Computed values

Compound, Symmetry, System, lab value, Method, Remark, Result
CuNbVO6, P1, -, -, M05, -, largest atomic spin magnetic moment 0.695 Bohr magnetons
Co2GeS4, I-42m, -, -, vdW-DF-cx, -, largest atomic spin magnetic moment 1.094 Bohr magnetons
MoVTe4, P-6m2, -3% uniaxial deformation along [1-100], -, DFT-LDA, -, largest atomic spin magnetic moment 1.148 Bohr magnetons
MoGaOCl4, C2, -, -, r2SCAN meta-GGA, -, largest atomic spin magnetic moment 0.457 Bohr magnetons
LiCo2GaSe4, I-42m, -, -, mBJ, -, largest atomic spin magnetic moment 2.543 Bohr magnetons
CuCrO2, Cmcm, -1.5% uniaxial deformation along [100], "unstrained CuCrO2 (R-3m): ordered moment 2.8 μB (single crystal, for Cr, 5 K, neutron diffraction)", HSE06 hybrid DFT, -, largest atomic spin magnetic moment 2.837 Bohr magnetons
MnS, I-4m2, -, "MnS (α, Fm-3m): ordered moment 5 μB (for Mn, 4.2 K)", r2SCAN+SOC, -, largest atomic spin magnetic moment 4.326 Bohr magnetons; largest single-atom μ_orb (magnitude) 0.001 Bohr magnetons
Ba2CrSbO6, Fm-3m, +0.75% biaxial strain in the (111) plane, -, TASK, -, largest atomic spin magnetic moment 2.860 Bohr magnetons
SrCuO6I, P312, +0.75% uniaxial deformation along [1-100], -, optB88-vdW+U, -, largest atomic spin magnetic moment 0.898 Bohr magnetons
MgVI4, R-3m, +3.6% uniaxial deformation along [11-20], -, r2SCAN+SOC, -, largest atomic spin magnetic moment 2.695 Bohr magnetons; largest single-atom μ_orb (magnitude) 0.013 Bohr magnetons
Fe2Ga2S5, P-3m1, "ε = +2.4% along [11-20], all other strain components zero", -, r2SCAN meta-GGA, not the ground state, largest atomic spin magnetic moment 3.538 Bohr magnetons
LiPr2S3H, Immm, -, -, HSE06 hybrid DFT, -, largest atomic spin magnetic moment 1.968 Bohr magnetons
TiCrNiAl, F-43m, -1.2% uniaxial strain along [001], -, LAK, -, largest atomic spin magnetic moment 3.753 Bohr magnetons
FeTaO4, I-4m2, biaxially strained by -3.6% in the (001) plane, "unstrained FeTaO4 (P42/mnm): ordered moment 2.96 μB (for Fe, 77 K)", r2SCAN meta-GGA, doubtful: the result may have an error that comes from the set-up or the analysis, largest atomic spin magnetic moment 3.902 Bohr magnetons
MoN2F4, P-1, -, -, optB88-vdW, -, largest atomic spin magnetic moment 1.751 Bohr magnetons
CaReBr5Cl, P1, lattice parameters set to CaMnBr5Cl values, -, r2SCAN+rVV10, -, largest atomic spin magnetic moment 2.063 Bohr magnetons